First-principles data

Ni8Rh4W3Nb (space group I4/mmm); DFT (r2SCAN); volume 12.6 Å³/atom
Fe2RhOsLa4Si8 (space group Cm); DFT (r2SCAN); volume 18.6 Å³/atom
Pt3Ni5 (space group R3m); MEAM (force field); volume 12.8 Å³/atom
AlPtCa (space group Pnma); DFT (PBEsol); volume 19.5 Å³/atom; vs measured: volume 19.82 Å³/atom (293 K, diffraction)
Al3NiPtPdZr3 (space group P-6); DFT (r2SCAN); volume 17.1 Å³/atom
AuPt3 (space group Pmmm); DFT (r2SCAN); volume 15.8 Å³/atom
B19 PtV (space group Pmma); DFT (PBEsol); volume 13.8 Å³/atom; vs measured: PtV (P4/mmm): volume 14.08 Å³/atom (diffraction)
SrAl (space group R-3m); DFT (PBEsol); volume 35.7 Å³/atom
La3Mn2N5 (space group Immm); DFT (PBEsol) (remark: not the ground state); volume 13.8 Å³/atom
Pb4STeSe2 (space group P4/mmm); DFT (PBEsol); volume 29.1 Å³/atom
MgHgCd6S4Se4 (space group Pm); hybrid DFT (HSE06); volume 26.9 Å³/atom
SnSc2MgO6 (space group P-3m1); DFT (PBEsol); volume 12.3 Å³/atom
SnAg2RaS4 (space group I222); PET-MAD-S 1.6 (machine-learned potential); volume 26.7 Å³/atom
RhIrBa2Sb2F2 (space group P-4m2); DFT (PBEsol); volume 22.0 Å³/atom
HfTiTe2 (space group P-62m); DFT (PBEsol); volume 21.7 Å³/atom
Al6Ir5CoTa4 (space group I-42m); PET-OMat-S (machine-learned potential); volume 15.2 Å³/atom
YNiP2 (space group I-4m2); DFT (r2SCAN); volume 16.6 Å³/atom
Mo4V (space group C2/m); DFT (PBEsol); volume 14.8 Å³/atom
AcCsTe2 (space group Cmcm); DFT (r2SCAN); volume 46.7 Å³/atom
Cu4Pd5 (space group I4/mmm); DFT (PBEsol); volume 13.2 Å³/atom
PbGeSn2Se3Te (space group Amm2); DFT (LDA); volume 25.5 Å³/atom
Y5S6 (space group C2/m); DFT (r2SCAN); volume 22.8 Å³/atom
V3S4 (space group C2/m); PET-OMat-S (machine-learned potential); volume 15.5 Å³/atom; vs measured: volume 15.62 Å³/atom (diffraction)
B4As3P (space group P-43m); LAK; volume 13.5 Å³/atom
La2SiGe (space group P21/m); PET-MAD-S 1.6 (machine-learned potential); volume 26.1 Å³/atom
BiSc3Se4TeS (space group Cm); r2SCAN+rVV10; volume 26.0 Å³/atom
ordered HgS0.75Se0.25 (space group Pm); Stillinger-Weber (force field); volume 25.8 Å³/atom
orthorhombic GaLaO3 (space group Pnma); hybrid DFT (HSE06); volume 11.8 Å³/atom; vs measured: volume 11.78 Å³/atom (diffraction)
Ga3AlNi4Mn4Nb4 (space group P-43m); DFT (r2SCAN); volume 13.1 Å³/atom
TaTi2ZrGe2 (space group P4mm); DFT (PBEsol); volume 16.7 Å³/atom
Hg2SiTe4 (space group I-42m); DFT (PBEsol); volume 33.0 Å³/atom
GdNbO4 (space group I41/a); SevenNet-l3i5 (machine-learned potential); volume 13.2 Å³/atom